Simulation summary

HgTe (F-43m) (+1.5% biaxial strain in the (110) plane) was studied in vdW-DF3-opt2, where its average volume per atom equals 36.5 Å3/atom. As measured, unstrained HgTe (F-43m) has a volume of 34.01 Å³/atom (diffraction).